Crystal, Space group, Case, Theory, Remark, ω_max(Γ) [cm⁻¹], experimental value
ZnPb₂I₆, "P-31m, no. 162", -, rVV10, without LO-TO splitting, 119, -
B₂NAs, "P-4m2, no. 115", at 2.5 GPa, DFT (PBEsol), without LO-TO splitting, 843, -
Mg₂Ba₂As₂O, "I4/mmm, no. 139", -, SevenNet-0 (machine-learned potential), doubtful: it relaxed to a cell whose proportions differ from the given one's by over 8%; without LO-TO splitting, 278, -
CdHg₂STe₂, "Cm, no. 8", -, Stillinger-Weber (force field), without LO-TO splitting, 332, -
2H-BaNiO3, P63/mmc, "-3% uniaxial strain along [0001], other dimensions held", DFT (PBEsol), without LO-TO splitting, 674, -
TiCo3B, Pm-3m, on the lattice of ZrCo3B, DFT (r2SCAN), doubtful; without LO-TO splitting, 701, -
Nb2IrCo3, R-3m, -, HISS, without LO-TO splitting, 387, -
Ba3S2Te, P-3m1, -, DFT (PBEsol), without LO-TO splitting, 218, -
CdN6, C2, at 10 GPa, DFT (PBEsol), without LO-TO splitting, 2205, -
Ni₇Ge, "Fm-3m, no. 225", +3.6% biaxial strain in the (001) plane, DFT (PBEsol), without LO-TO splitting, 301, -
Cd4S2SeTe, R3m, +0.75% uniaxial strain along [1-100], DFT (PBEsol), without LO-TO splitting, 285, -
MoZnN₂, "P6₃mc, no. 186", "+3% biaxial strain in the (10-10) plane, other dimensions held", PET-MAD-S 1.6 (machine-learned potential), without LO-TO splitting, 768, -
PdTa, "P4/nmm, no. 129", -1.5% biaxial strain in the (001) plane, DFT (PBEsol), without LO-TO splitting, 203, -
wurtzite InP, P63mc, -1.6% uniaxial strain along [11-20], Vashishta (force field), without LO-TO splitting, 359, "unstrained InP (zinc blende (B3), F-43m): highest zone-centre phonon 306.9 cm⁻¹ (confocal micro-Raman)"
Ga₃GeCN₃, "Pm, no. 6", -, DFT (r2SCAN), without LO-TO splitting, 753, -
Ge3C, P-3m1, -, DFT (PBEsol), without LO-TO splitting, 897, -
SbF3, Ama2, -, rVV10, without LO-TO splitting, 520, -
B₄PAsSb₂, "Amm2, no. 38", +0.75% biaxial strain in the (010) plane, DFT (r2SCAN), without LO-TO splitting, 695, -
W₃HfC₂As₂, "P3m1, no. 156", -, DFT (PBEsol), without LO-TO splitting, 652, -
MgBaSe₂, "Cmcm, no. 63", -, PET-OMat-S (machine-learned potential), without LO-TO splitting, 304, -
Al₃NiLa, "I4mm, no. 107", -, SOGGA, without LO-TO splitting, 327, -
Al₂Mg₂S₂Se₃, "P-3m1, no. 164", -, PET-OMat-S+D3(BJ) (machine-learned potential), without LO-TO splitting, 583, -
Cu2GeS2Se, Imm2, -, DFT (r2SCAN), without LO-TO splitting, 386, -
Pd₃Cr, "Pm-3m, no. 221", on the lattice of CrRh3, DFT (PBEsol), without LO-TO splitting, 271, -
WZrS₃Se, "P3m1, no. 156", -, r²SCAN+rVV10, without LO-TO splitting, 380, -
MoCrTi, "Imma, no. 74", -, DFT (PBEsol), without LO-TO splitting, 398, -
Ag10InSn, C2/m, +1.5% biaxial strain in the (001) plane, PET-OMat-S (machine-learned potential), without LO-TO splitting, 148, -
gamma''-NbNi3, I4/mmm, +1% uniaxial strain along [110], hybrid DFT (HSE06), without LO-TO splitting, 256, -
GaAlCdSe₃Te, "P1, no. 1", +1.5% biaxial strain in the (100) plane, DFT (PBEsol), without LO-TO splitting, 352, -
Cr₃N, "P-6m2, no. 187", -, DFT (PBEsol), without LO-TO splitting, 615, -
CoZrAs, "F-43m, no. 216", -2.4% biaxial strain in the (001) plane, hybrid DFT (HSE06), without LO-TO splitting, 278, -
LiAu₃Lu₄, "P4/mmm, no. 123", on the lattice of Y4Au3Li, DFT (PBEsol), without LO-TO splitting, 292, -